| formula | symmetry | system | method | remark | result | measured |
|---|---|---|---|---|---|---|
| cubic perovskite lead metastannate | - | - | DFT (PBE) | - | calculated smallest valence-to-conduction band gap at the same k-point 2.051 eV | PbSnO3 (Fd-3m): band gap = 2.8 eV (powder, UV-vis diffuse reflectance) |
| trigonal Ga3PAsSb | No. 156 | - | DFT-LDA | doubtful | density of states within about 0.2 eV of the Fermi energy 0.028 states/eV per atom | - |
| trigonal ordered TiS0.25Se0.25Te1.5 | No. 156 | - | rev-vdW-DF2 | - | V/N 25.5 Å^3/atom | - |
| monoclinic ordered In0.2Ga0.8As0.5Sb0.5 | No. 8 | (001) biaxial strain, ε = +2% | DFT (PBEsol) | - | longest As–X distance (X = first-shell neighbor) 2.646 Å; perpendicular strain ε_⊥ along the (001) normal -1.669 % | - |
| rhombohedral ordered InGa0.5Al0.5S3 | No. 146 | - | PBE+D3 | - | formation energy from the elements -0.80 eV/atom | - |
| WMoO2S2 | P-6m2 | +2% biaxial strain in the (0001) plane, other dimensions held | DFT (PBE) | - | density of states within about 0.2 eV of the Fermi energy 0.138 states/eV per atom | - |
| ferroelectric orthorhombic zirconia | - | +2.25% uniaxial deformation along [001] | rigid-ion Morse (force field) | - | strain-induced change in total energy 7.646 meV per atom; longitudinal stress in uniaxial tension (+) or compression (−) 9.561 GPa | - |
| trigonal ordered Ga0.5Al0.5P | No. 156 | - | MACE-MPA-0 (machine-learned potential) | - | incompressibility 87 GPa | - |